Q: What does G0W0 with the Wannier-Mott model (from r²SCAN) give for monoclinic Al4BeTe7 (P2_1, No. 4) (remark: with the binding by the Wannier-Mott model)?
A: The calculated Eg^opt (G0W0+BSE) is 2.42 eV and the lowest direct exciton energy (G0W0+BSE) is 2.49 eV.

Task: estimate the HSE06 result for defect chalcopyrite ZnGa2Te4 (I-4).
Answer: calculated VBM–CBM gap 1.8 eV
In experiments on it, the band gap is 1.35 eV (defect chalcopyrite, 298 K).

Task: estimate the r2SCAN result for rutile zinc(II) fluoride (P4_2/mnm, No. 136) (temperature: 300).
Answer: phonon thermal conductivity along the c axis at 300 K from r2SCAN Boltzmann transport calculations 9.19 W/m·K

Q: What does r²SCAN with independent particles and G0W0's gap give for tetragonal Cd3Mg2Se5 (I-4m2, No. 119)?
A: The spread in the absorption edge across light polarizations is 0.10 eV, the ε∞ (IPA) is 5.02, the photovoltaic efficiency limit for an absorber thickness of 500 nm is 8.4 % and the α at λ = 589 nm is 0.00 per μm.

Q: What does r²SCAN, from the Fermi surface give for hexagonal W3TaC4 (P-6m2, No. 187)?
A: The ⟨ħω_p⟩ is 4.24 eV.

Q: What does r2SCAN give for tetragonal Ni5CoSi2 (P4/mmm, No. 123)?
A: The largest site-resolved magnetic moment is 1.14 Bohr magnetons, the magnetisation μ0M is 0.00 T, the unsigned degree of spin polarisation at EF is 0.00 % and the energetic preference for ferromagnetism over the lowest-lying alternative ordering is -11 meV per magnetic atom.

Task: estimate the r²SCAN+rVV10 result for orthorhombic Cu3Se4 (Amm2, No. 38).
Answer: formation energy -0.1 eV/atom

Q: What does r2SCAN give for rhombohedral LuScPtB3C3Bi (R3, No. 146)?
A: The magnetization M is 0.0 μB per atom.

Q: What does r²SCAN+rVV10 give for trigonal WZr3S8 (P312, No. 149)?
A: The magnetization M is 0.0 μB per atom.

Q: What does derived from HSE06 and from r²SCAN's bands fitted to HSE06's (with spin-orbit coupling) give for rhombohedral InZn2SbO6 (R3, No. 146) (temperature: 300, bands: hse06, carriers: electrons, doping: 19)?
A: The calculated band gap with SOC is 3.11 eV.

Task: estimate the r²SCAN+rVV10 result for the (001) surface of ZnAs2 (P41212).
Answer: ionisation energy 4.9 eV

Task: estimate the r²SCAN+U result for rhombohedral Rh3Pt3Co4Mg3Cu13O26 (R3, No. 146) (temperature: 300, grain: 50).
Answer: lattice thermal conductivity along the c axis at 300 K (BTE, r2SCAN+U) 28.68 W/m·K and r2SCAN+U lattice thermal conductivity at 300 K for a grain size of 50 nm, normalized to the bulk value 22 %

Q: What does r²SCAN+rVV10 give for the (301) surface of MgHf9Ga2Sb4 (I-42m)?
A: The γ_surf is 1.8 J/m^2.

Task: estimate the r2SCAN result for tetragonal beryllium carbonate (P4_122, No. 91).
Answer: bulk modulus K 80 GPa

Task: estimate the HSE06 result for BiAsSe2S (R3m).
Answer: calculated VBM–CBM gap 0.6 eV

Task: estimate the r2SCAN result for tetragonal Sc4NiN4H (I4/mmm, No. 139).
Answer: density 4.62 g/cm3, E_hull (compound itself excluded from the hull) 90 meV/atom, crystal binding energy relative to isolated atoms 5.88 eV/atom and N(EF) 0.04 per eV per atom

Task: estimate the r2SCAN result for the (311) facet of orthorhombic CuZrHf (Fmmm, No. 69).
Answer: E_vac − EF 4.0 eV

Q: What does rev-vdW-DF2 give for tetragonal P4Se4 (I-42m, No. 121)?
A: The magnetization M is 0.0 μB per atom.

Task: estimate the r2SCAN result for cubic copper(II) sulphide (F-43m, No. 216).
Answer: V/N 17 Å³/atom
As measured, CuS (P63/mmc) has a volume of 16.82 Å³/atom (55 K, diffraction).

Q: What does r²SCAN+rVV10 give for tetragonal ZnCuAgSiTe4 (I-4, No. 82) (temperature: 300)?
A: The largest principal value of the r2SCAN BTE lattice thermal conductivity tensor at 300 K is 3.37 W/m·K, the isotropic average of the lattice thermal conductivity tensor at 300 K without isotopic disorder (phonon Boltzmann equation, r2SCAN meta-GGA) is 3.33 W/m·K, the four-phonon scattering fraction for heat-carrying modes at 300 K from the Boltzmann transport equation with r2SCAN is 19.6 %, the MFP below which phonons contribute 50% of κ_lat at 300 K (r²SCAN, BTE) is 94.2 nm, the κL along a at 300 K (BTE, r2SCAN) is 3.37 W/m·K and the lattice contribution to the thermal conductivity along b at 300 K (Boltzmann transport, r2SCAN meta-GGA) is 3.37 W/m·K.

Task: estimate the r2SCAN result for the (11-20) surface of MgNbO3 (R-3).
Answer: γ_surf 1.1 J/m^2

Q: What does r2SCAN give for monoclinic Ti4BeO9 (C2/c, No. 15)?
A: The formation energy is -3.2 eV/atom.

Q: What does the study of a defect (r²SCAN, against HSE06's band edges) give for v_Li in rhombohedral BeLiN (R3m, No. 160)?
A: The defect formation energy E_f (EF at midgap, most favorable chemical potentials) is 1.06 eV.

Q: What does r²SCAN, with independent particles give for monoclinic V2FeS4 (C2/m, No. 12)?
A: The optical constant k of the film at 365 nm is 1.61 and the 365 nm refractive index (RI) of the film is 3.10.

Q: What does DD-r²SCANH with spin-orbit coupling give for tetragonal Al4GaSb5 (I-4, No. 82)?
A: The DD-r²SCANH direct–fundamental gap difference Eg,dir − Eg is 0.31 eV.

Q: What does r2SCAN give for the (100) facet of tetragonal cadmium diarsenide (I4_122, No. 98)?
A: The γ_surf is 0.5 J/m^2.

Task: estimate the r2SCAN result for trigonal ZnCuLuAsP (P3m1, No. 156).
Answer: bulk modulus K 95 GPa

Task: estimate the r²SCAN+rVV10 with independent particles and HSE06's gap, where absorption reaches 1 per μm result for trigonal Sn6Ba5O15 (P-3m1, No. 164) (remark: by direct transitions alone, 0.06 eV above the indirect gap).
Answer: photon energy at which the absorption coefficient reaches 1 μm⁻¹ 2.65 eV

Q: What does r2SCAN give for cubic In6ScS8 (Fm-3m, No. 225)?
A: The magnetization M is 0.0 μB per atom.

Task: estimate the PBEsol result for tetragonal AlTc3Mo4W6 (P4/mmm, No. 123).
Answer: density 14.18 g/cm3, E_hull (compound itself excluded from the hull) 19 meV/atom and N(EF) 0.58 per eV per atom

Q: What does r2SCAN give for orthorhombic TcLaO5 (Cmcm, No. 63)?
A: The calculated Kane parameter Ep for the transition across the lowest direct bandgap is 0.00 eV.

Task: estimate the r2SCAN result for monoclinic Y6N5 (C2/m, No. 12).
Answer: λ × mean-squared phonon energy from r2SCAN (SOC correction included, if any) 365 meV² and Allen-Dynes logarithmic average frequency ωln (r2SCAN, any SOC correction included) 34.4 meV